First-principles data

compound & symmetry & case & method & remark & result & experiment \\
\hline
tetragonal FeLa$_{2}$O$_{4}$ & I4/mmm, #139 & - & PBEsol & - & net spin moment 0.41 μB/atom & - \\
ZrNi2Si & P63/mmc & - & r²SCAN & doubtful: the differences between the cells may be largely numerical noise or rounding & density of electronic states g(E) within roughly 0.2 eV on either side of the Fermi level 0.701 states/eV per atom & - \\
monoclinic Si$_{2}$SbTe$_{2}$Se & Pm, #6 & - & HSE06 & - & density of electronic states g(E) within roughly 0.4 eV on either side of the Fermi level 0.187 states/eV per atom & - \\
cubic BiHgBaRb & F$\bar{4}$3m, #216 & - & WC & - & direction-averaged hole mass m$_{h}$ (harmonic mean) 0.367 m_0 & - \\
monoclinic BiBaO$_{3}$ & C2/m, #12 & ε_[001] = +3%, uniaxial & LDA & - & volume 16.5 Å^3/atom & unstrained BiBaO3 (C2/m): volume = 16.42 Å³/atom (diffraction) \\
Y4Ir7Pb6 & Im-3m & on the lattice of Y4Ir7Ge6 & PET-OMAD-S (machine-learned potential) & - & K$_{0}$ 320 GPa & - \\
tetragonal AlKSe$_{2}$ & I$\bar{4}$2d, #122 & pressure: 2 GPa & PBEsol & - & volume 26.0 Å^3/atom & - \\
rhombohedral Cd$_{4}$MgSeTe$_{4}$ & R3m, #160 & - & LDA & - & CBM effective mass 0.06 m_0 & - \\
orthorhombic SiO$_{2}$ & Ama2, #40 & pressure: 4 GPa & PBEsol & - & CBM effective mass 0.51 m_0 & SiO2 (amorphous): electron mass = 0.5 m_e (film, tunnelling effective mass, thermally grown thin oxide, Fowler-Nordheim tunnelling) \\
triclinic Ru$_{3}$AgNi$_{2}$Pt$_{2}$ & P1, #1 & - & PET-OMat-S (machine-learned potential) & - & K$_{0}$ 216 GPa & - \\
tetragonal Au$_{2}$Ni$_{6}$La$_{4}$SiGe$_{7}$ & I$\bar{4}$2m, #121 & +2% biaxial strain parallel to (001) & r²SCAN & - & density of electronic states g(E) within roughly 0.4 eV on either side of the Fermi level 0.534 states/eV per atom; mean in-plane stress (negative in compression) 3.102 GPa & - \\
Zr3Ta5N8 & Amm2 & - & PBEsol & - & Debye temperature Θ$_{D}$ from the average sound velocity 586.7 K & - \\